First-principles data

[MACE-MPA-0+D3(BJ) (machine-learned potential)] HfPtS2Se2 (P3m1, trigonal), [1-100] axis strained uniaxially by +2%: V/N = 22 Å^3/atom
[GW (G0W0 from PBEsol)] ordered Hf0.75Zr0.25O2 (P-4m2, tetragonal): theoretical bandgap = 6.1 eV
[SevenNet-l3i5 (machine-learned potential)] Mg5O7Zn2 (I4/mmm, tetragonal): elastic modulus C44 = 101.3 GPa
[GGA-PBEsol] BCoFe (Ima2, orthorhombic), +1.6% (001) biaxial strain (remark: doubtful): strain energy per atom = 6.075 meV atom⁻¹
[GGA-PBEsol] ferroelectric orthorhombic hafnium dioxide, +3% biaxial (001) strain at constant perpendicular cell length: strain energy per atom = 29.55 meV atom⁻¹, mean in-plane stress (negative in compression) = 13.20 GPa
[vdW-DF2] ordered Sc0.5Al0.5N (P3m1, trigonal), [11-20] axis strained uniaxially by +2.4%: strain energy per atom = 4.022 meV atom⁻¹, uniaxial normal stress (compression negative) = 3.991 GPa
[LDA] potassium tantalum oxide (Pnma, orthorhombic): V/N = 14 Å^3/atom [expt.: KTaO3 (Pm-3m): volume = 12.69 Å³/atom (298 K, diffraction)]
[GGA-PBEsol] ordered Sc0.6In0.4N (R-3m, rhombohedral), +1.2% (0001) biaxial strain: lattice strain Δd/d0 of the (0001) planes = -0.654 %
[GW (G0W0 from PBEsol)] sodium niobium oxide (R3m, rhombohedral): theoretical bandgap = 3.9 eV [expt.: NaNbO3 (Pbcm): band gap = 3.48 eV]
[PET-OMat-S (machine-learned potential)] ZrTiSiGe (Pmm2): lowest optical-branch frequency at the BZ center (negative for an imaginary mode) = -31.08 cm-1
[MACE-MPA-0+D3(BJ) (machine-learned potential)] BiSb3S6 (Cm) (remark: without LO-TO splitting): maximum zone-center phonon frequency (no LO-TO splitting) = 282 cm-1
[WC] CoPt (Pm-3m, cubic): electronic DOS in a window of about ±0.2 eV centered on the Fermi energy = 1.653 states/eV per atom, average electron speed at the Fermi level = 2.431 10⁵ m/s, spin polarisation of the electronic states near the Fermi level = -87.32 %, maximum local spin moment = 1.996 μB [expt.: CoPt (P4/mmm): ordered moment = 1.7 μB (for Co, on a powder)]
[PBE+U] SrCaMn4O8 (Immm): ΔEf = -2.3 eV atom⁻¹
[GGA-PBE] BiInNi2Sb2 (R3m, rhombohedral), fixed InAu2BiSb2 cell: average nearest-neighbor distance = 2.750 Å
[WC] FeRu (Pm-3m, cubic): net spin moment = 1.5 Bohr magnetons per atom
[GGA-PBEsol] spinel cadmium aluminum oxide: crystal density = 5.175 g/cm³, average nearest-neighbor distance = 1.968 Å, lattice parameter a = 8.394 Å, average of the 6 shortest interatomic distances from the Al site = 1.944 Å